First-principles data

According to PET-OMat-S (machine-learned potential), Cs2SnPbI6 in P4/m has a formation energy of -1.12 eV/atom. According to PBE+U, MnNi2V2O8 in Cmce has a volume of 11.6 Å³/atom. According to WC, Ga2AlN2As in P3m1 has a density of states within about 0.4 eV of the Fermi level of 0.123 states/eV per atom. According to LAK, Pd4Se in P-421c (biaxially strained by +1% in the (001) plane) has a density of states within about 0.2 eV of the Fermi level of 0.463 states/eV per atom. At the DFT-PBEsol level, In5P2Sb3 in Imm2 (uniaxial strain ε = +2% along [010]) shows a volume of 30.9 Å³/atom. Experimentally, Al2HgS4 (I-4) has a volume of 22.07 Å³/atom (diffraction). According to MACE-MPA-0 (machine-learned potential), spinel Al2HgS4 has a volume of 19.9 Å³/atom. In experiments on C (Fmmm), the volume is 8.74 Å³/atom (diffraction). At the rVV10 level, C in Fmmm shows a volume of 9.0 Å³/atom. At the DFT-r2SCAN level, a two-dimensional crystal of In6S2SeTe3 (remark: doubtful) shows an electron affinity of 4.06 eV. According to DFT (LDA), matlockite ClFPb (biaxially strained by -0.75% in the (001) plane) (remark: without LO-TO splitting) has a highest zone-center phonon frequency of 308 cm-1. At the DFT-PBEsol level, a two-dimensional crystal of SnTaTe6Ti shows a formation energy of -0.29 eV/atom. According to r2SCAN+rVV10, Al2B4N5Sb in Cm (remark: doubtful: the cells may differ in a second way, such as a distortion that only some of them made, so their differences needn't come from the stated change) has a density of 4.062 g/cm³, a mean distance to the nearest neighbour of 1.623 Å, a lattice constant a of 12.11 Å, a lattice constant b of 2.695 Å, a lattice constant c of 8.635 Å and a β of the conventional cell of 123.0 °. According to DFT-PBE, AsGa3P2 in I-4m2 (same cell size and shape as In3P2As) has a mean distance to the nearest neighbour of 2.601 Å and a mean distance from the Ga site to its 4 nearest neighbours of 2.612 Å. According to DFT-PBE, GeN4Si2 in P21/m (+3% shear, axes [010] and [100]) has a calculated band gap of 3.48 eV. At the MS2 level, TaNbAl6 in C2/m (remark: doubtful: it includes the strain energy of another functional's geometry) shows a formation energy of -0.38 eV/atom. According to GFN1-xTB (tight binding), hexagonal close-packed Ir has a lowest optical phonon at the zone centre (negative if imaginary) of 61.46 cm⁻¹. At the rSCAN level, C3HfTa2 in I4/mmm shows a density of states within about 0.4 eV of the Fermi level of 0.268 states/eV per atom. At the WC level, BaCaO6Ti2 in Imm2 (remark: doubtful: it includes the strain energy of another functional's geometry) shows a formation energy of -3.18 eV/atom. According to DFT (LDA), Ga2N7Sc5 in C2/m has a mean electron effective mass of 0.33 m_e. In the lab, NiSi2 (Fm-3m) shows a formation enthalpy of -92.9 kJ/mol (298 K). At the MACE-MPA-0 (machine-learned potential) level, NiSi2 in I4/mmm shows a formation energy of -0.01 eV/atom. At the BLYP level, delta-TiH2 in Fm-3m shows a density of states within about 0.2 eV of the Fermi level of 0.626 states/eV per atom and a mean Fermi velocity of 1.819 10⁵ m/s. According to DFT-r2SCAN, Nb3P4Ta in Pmm2 (biaxially strained by +2.4% in the (010) plane) has a longest distance from Ta to its first shell of neighbours of 2.557 Å and a strain normal to the (010) plane of -1.841 %. At the DFT-PBEsol level, MoNbPt6 in P-6m2 shows a volume of 15.2 Å³/atom. Measurements on unstrained Ge3N4 (Fd-3m) find a highest zone-centre phonon of 854 cm⁻¹ (polycrystal, Raman). According to DFT-PBE, phenacite-type Ge3N4 (ε = +1.6% along [0001], all other strain components zero) (remark: without LO-TO splitting) has a highest zone-center phonon frequency of 848 cm-1. At the DFT-PBEsol level, defect chalcopyrite ZnGa2S4 in I-4 shows a static dielectric constant of 9.3. At the DFT-PBE level, YLuTa2O8 in P2 (-3% uniaxial strain along [100]) shows a longest distance from O to its first shell of neighbours of 2.197 Å and a mean transverse strain of 2.612 %. At the PBE+U level, H2CdGeO4 in Pm shows a calculated smallest direct gap of 1.590 eV. According to PET-OMat-S (machine-learned potential), GeSi3Ti4 in P2/m (biaxially strained by -1.2% in the (001) plane) has a volume of 14.9 Å³/atom. According to PBE+D3(BJ), SSe2TeZr2 in P3m1 (uniaxial strain ε = -2% along [1-100]) has a volume of 24.6 Å³/atom. In the lab, GaP (sphalerite, F-43m) shows a formation enthalpy of -24.8 kcal/mol (298 K, from cell with red phosphorus, emf). According to PET-MAD-S 1.6 (machine-learned potential), GaP in R-3m has a formation energy of -0.39 eV/atom. According to DFT-PBE, MoO12Y6 in R-3 has a formation energy of -3.27 eV/atom. At the DFT-PBE level, CaPbTi2O6 in Amm2 shows a lattice constant a of 3.761 Å, a lattice constant b of 7.608 Å, a lattice constant c of 9.270 Å, a density of 5.496 g/cm³ and a mean distance to the nearest neighbour of 1.969 Å. In experiments on O3PbTi (P4mm) at ambient pressure, the volume is 12.68 Å³/atom (298 K, diffraction). At the DFT (LDA) level, O3PbTi in Pm-3m (at 5 GPa) shows a volume of 11.5 Å³/atom.